Calculated properties

Task: estimate the PET-OMAD-S (machine-learned potential) result for Hf2Ti2CN3 (space group Pmmm).
Answer: cell volume per atom 10.6 Å3/atom

Task: estimate the PET-OMat-S (machine-learned potential) result for W2CoPt (space group Pmm2).
Answer: cell volume per atom 14.5 Å3/atom

As measured, Mo3P (I-42m) has a volume of 14.46 Å³/atom (173 K, diffraction).
Task: estimate the optB88-vdW result for trimolybdenum phosphide (space group Pm-3n).
Answer: cell volume per atom 14.6 Å3/atom

Experimentally, YSi2 (P6/mmm) has a volume of 17.71 Å³/atom (diffraction).
Q: What does PBEsol give for YSi2 (space group C2/m)?
A: The cell volume per atom is 20.9 Å3/atom.

Q: What does PET-OMat-S (machine-learned potential) give for Au3Sn6BiSb2 (space group C2/m) (ε_[001] = +0.75%, uniaxial)?
A: The cell volume per atom is 26.9 Å3/atom.

Task: estimate the optPBE-vdW result for InGa4N2As3 (space group R3m) (at 6 GPa).
Answer: cell volume per atom 18.6 Å3/atom

Task: estimate the rev-vdW-DF2 result for Hf2TaC3 (space group P-3m1).
Answer: cell volume per atom 11.9 Å3/atom

In the lab, unstrained Ga2Se2Te (I41md) shows a volume of 28.26 Å³/atom (diffraction).
Q: What does r²SCAN+SOC give for Ga2Se2Te (space group I41md) (ε_[001] = +1%, uniaxial)?
A: The cell volume per atom is 29.4 Å3/atom.

Q: What does GFN1-xTB (tight binding) give for Si3Ge7 (space group R3m) (-1% isotropic strain within the (0001) plane)?
A: The cell volume per atom is 23.2 Å3/atom.

Q: What does r2SCAN give for Ba2HgS2Br2 (space group C2/m)?
A: The cell volume per atom is 37.8 Å3/atom.

Task: estimate the LDA result for In3AlP3Sb (space group Pmm2).
Answer: cell volume per atom 25.6 Å3/atom

Task: estimate the HSE06+D3(BJ) result for LiNCO (space group Cmcm).
Answer: cell volume per atom 10.5 Å3/atom

Q: What does MACE-MPA-0 (machine-learned potential) give for RbCsI2O6 (space group Pm)?
A: The cell volume per atom is 21.1 Å3/atom.

Q: What does PBEsol give for SrCuPtSn2 (space group I-4m2)?
A: The cell volume per atom is 22.8 Å3/atom.

Task: estimate the r2SCAN result for EuMg2Au (space group Cmcm).
Answer: cell volume per atom 24.7 Å3/atom

Q: What does r2SCAN give for Y2Rh3Ge (space group R-3m)?
A: The cell volume per atom is 17.6 Å3/atom.